Calculated properties

At the HSE06 level, Hf3ZrTi2N6 in P4/mmm shows an average DOS within approximately ±0.4 eV of the Fermi level of 0.310 states/eV per atom. According to optB86b-vdW, MoNiSi in Imma, orthorhombic has an average DOS within approximately ±0.2 eV of the Fermi level of 0.643 states/eV per atom. At the LDA level, Sr2TeI2 in P-3m1 (+2% biaxial strain in the (0001) plane, other dimensions held) shows a theoretical minimum direct band gap of 3.099 eV. According to PBEsol, Mg2Si3GeO10 in P-1, triclinic has a formation energy per atom of -2.62 eV atom⁻¹. At the LDA level, ScNb2Mn3 in P4/mmm, tetragonal (remark: doubtful: the result may owe much to the strain of another method's geometry) shows a magnetic moment per atom of 0.22 μB per atom. At the HSE06 level, RaSrSeTe in R3m, rhombohedral shows a density of 5.597 g/cm^3, an avg. NN distance r_NN of 3.306 angstrom, an a of 4.766 angstrom, a c-axis lattice parameter of 23.54 angstrom and an average of the 6 shortest interatomic distances from the Ra site of 3.471 angstrom. At the PET-OMat-S (machine-learned potential) level, Ga4AlAs2Sb3 in Imm2, orthorhombic shows a Debye temperature Θ_D from the average sound velocity of 276.0 K. According to PET-OMat-S (machine-learned potential), Hf2AlC in R-3m, rhombohedral has a formation energy per atom of -0.71 eV atom⁻¹. According to r2SCAN, K3NaSe4O10 in Pm, monoclinic (constrained to the K3NaS4O10 lattice) has an avg. NN distance r_NN of 1.856 angstrom and an average distance from the Se site to its first coordination shell of 1.651 angstrom. According to r2SCAN, ScGaAl2N4 in P2/m, monoclinic has a conduction-band effective mass of 0.31 m_0. According to PET-MAD-S 1.6 (machine-learned potential), AuCu2Ag in Pmmm, orthorhombic has a B_0 of 121 GPa. At the MACE-MPA-0 (machine-learned potential) level, SrLa2YRu in P4/mmm, tetragonal shows a B_0 of 46 GPa. Experimentally, PbSe0.5Te0.5 (alloy, Fm-3m) has a band gap of 0.3 eV (300 K, optical gap). According to HSE06, Pb2SeTe in R-3m, rhombohedral has a theoretical minimum direct band gap of 0.891 eV. According to PET-MAD-S 1.6 (machine-learned potential), Ga2S2Te in Cc (+3% uniaxial strain along [100], other dimensions held) has a lowest q = 0 optical phonon frequency ν_opt (minus sign if imaginary) of 55.08 cm⁻¹. At the PBEsol level, HfPdNiCu in Pmmm, orthorhombic shows a theoretical electronic band gap of 0.00 eV. According to LDA, HfTiMoZn in P4mm has an average DOS within approximately ±0.2 eV of the Fermi level of 0.861 states/eV per atom and a Fermi velocity averaged over the Fermi surface of 3.534 10⁵ m/s.